Experimentally, YRh2Ge2 (I4/mmm) has a volume of 17.18 Å³/atom (diffraction). We ran DFT-PBEsol on YRh2Ge2 (I4/mmm) and found that its volume is 17 Å^3/atom.

We ran PET-OMat-S (machine-learned potential) on SiGe (P-6m2, #187) and found that its volume is 22 Å^3/atom.

Experiment gives Ge (Fd-3m) a volume of 22.64 Å³/atom (298 K, diffraction). When simple cubic germanium is calculated with DFT-r2SCAN, the volume is 19 Å^3/atom.

Measurements on La (Fm-3m) find a volume of 37.30 Å³/atom (diffraction). When lanthanum (I4/mmm, #139) is calculated with PET-OMat-S (machine-learned potential), the volume is 37 Å^3/atom.

We ran DFT-PBEsol on Ga2AlN3 (P3m1, #156) (pressure: 8 GPa) and found that its volume is 11 Å^3/atom.

When Ga5PAsSb3 (R3m, #160) is calculated with PBE+D3(BJ), the volume is 26 Å^3/atom.

We ran PBE+U on HgFeO2 (Fddd, #70) and found that its volume is 13 Å^3/atom.

When LiAlF4 (R-3m) (at 2.5 GPa) is calculated with DFT-PBE, the volume is 10 Å^3/atom.

When NaCuTa2O6 (R3, #146) (pressure: 2 GPa) is calculated with DFT-PBEsol, the volume is 11 Å^3/atom.

We ran MACE-MPA-0 (machine-learned potential) on stannite copper manganese tin sulfide (-0.75% uniaxial deformation along [100]) and found that its volume is 21 Å^3/atom.

We ran DFT-PBEsol on CdZnTe2 (R3m, #160) (ε_biax = -2.25% in the (0001) plane) and found that its volume is 31 Å^3/atom.

We ran SevenNet-l3i5 (machine-learned potential) on MgSc6HfO12 (C2) and found that its volume is 14 Å^3/atom.

Experimentally, SnO2 (P42/mnm) has a volume of 11.91 Å³/atom (diffraction). We ran DFT-PBE on tin dioxide (Fd-3m, #227) and found that its volume is 30 Å^3/atom.

When GeSi2N4 (Imma, #74) (-1.2% uniaxial deformation along [100]) is calculated with CHGNet 0.3.0 (machine-learned potential), the volume is 9 Å^3/atom.

We ran MACE-MPA-0 (machine-learned potential) on CoCuIn3 (P3m1, #156) (ε_biax = +1% in the (11-20) plane) and found that its volume is 19 Å^3/atom.

When InGaP2 (Fdd2) is calculated with DFT-PBE, the volume is 24 Å^3/atom.

We ran DFT-PBE on CdZnPb (P-6m2, #187) (pressure: 8 GPa) and found that its volume is 21 Å^3/atom.

We ran DFT-PBE on Al3Fe (Pm-3m, #221) (ε_biax = -2.4% in the (110) plane) (remark: doubtful) and found that its volume is 13 Å^3/atom.

We ran SevenNet-0 (machine-learned potential) on SnSi3 (R3m, #160) and found that its volume is 23 Å^3/atom.

We ran PET-OMat-S (machine-learned potential) on FeNiB (Ima2, #46) (+1.2% uniaxial deformation along [010]) and found that its volume is 9 Å^3/atom.

In experiments on HCl (Cmc21), the volume is 19.77 Å³/atom (diffraction). When hydrogen chloride (I4mm, #107) is calculated with DFT (LDA), the volume is 16 Å^3/atom.

When HfZrGe2O8 (Pm, #6) is calculated with SevenNet-0 (machine-learned potential), the volume is 12 Å^3/atom.

As measured, BN (F-43m) has a volume of 5.91 Å³/atom (diffraction). When boron nitride (P-6m2, #187) is calculated with vdW-DF-cx, the volume is 9 Å^3/atom.

We ran MACE-MPA-0 (machine-learned potential) on Pb3Cd2Se5 (C2/m, #12) (ε_biax = -2% in the (001) plane) and found that its volume is 27 Å^3/atom.

When SrCaZrTiO6 (P4/n) (+2.4% uniaxial strain along [110]) is calculated with PET-OMat-S (machine-learned potential), the volume is 13 Å^3/atom.

Experimentally, Y (P63/mmc) at ambient pressure has a volume of 33.01 Å³/atom (diffraction). When hcp Y (P63/mmc) (at 8 GPa) is calculated with DFT-r2SCAN, the volume is 29 Å^3/atom.

When Mo3Ga (Pm-3n) is measured, the volume is 15.05 Å³/atom (35 K, diffraction). When A15 Mo3Ga is calculated with DFT-PBEsol, the volume is 15 Å^3/atom.

When Ba2ZrSnO6 (P4/mmm, #123) (ε_biax = -1.2% in the (001) plane) is calculated with DFT-PBE, the volume is 15 Å^3/atom.

When WSSe (R3m, #160) is calculated with PBE+D3(BJ), the volume is 19 Å^3/atom.

When Na3AgO (Pm-3m, #221) (ε_biax = -0.8% in the (001) plane) is calculated with MACE-MPA-0 (machine-learned potential), the volume is 21 Å^3/atom.

In the lab, unstrained Y3TaO7 (C2221) shows a volume of 13.17 Å³/atom (diffraction). When weberite-type Y3TaO7 (C2221, #20) (ε_biax = -3% in the (001) plane) is calculated with MACE-MPA-0 (machine-learned potential), the volume is 13 Å^3/atom.

When SrIBr (P4/nmm) (at 1.5 GPa) is calculated with PBE+D3, the volume is 37 Å^3/atom.